First-principles data

Q: What does r2SCAN meta-GGA give for tetragonal SrSiP2 in I-42d, #122?
A: The mean atomic volume is 23.0 Å³/atom.

Task: estimate the r2SCAN meta-GGA result for TaSiSb in P4/nmm.
Answer: mean atomic volume 18.2 Å³/atom

Task: estimate the r2SCAN+rVV10 result for monoclinic ZnTeO4 in P21/c, #14.
Answer: mean atomic volume 11.2 Å³/atom

Q: What does r2SCAN+rVV10 give for tetragonal Zn3S2F2 in P42/nmc, #137?
A: The mean atomic volume is 15.6 Å³/atom.

Q: What does r2SCAN meta-GGA give for monoclinic K2CdP2O7 in C2, #5?
A: The mean atomic volume is 15.1 Å³/atom.
When K2CdP2O7 (C2/c) is measured, the volume is 13.78 Å³/atom (diffraction).

Task: estimate the r2SCAN meta-GGA result for rhombohedral CsGdO2 in R3m, #160.
Answer: mean atomic volume 19.2 Å³/atom

Task: estimate the r2SCAN meta-GGA result for tetragonal NpCu2Si2 in I4/mmm, #139.
Answer: mean atomic volume 15.9 Å³/atom

Q: What does DFT (PBE) give for orthorhombic Rb2Pt2Sn in Immm, #71?
A: The mean atomic volume is 29.8 Å³/atom.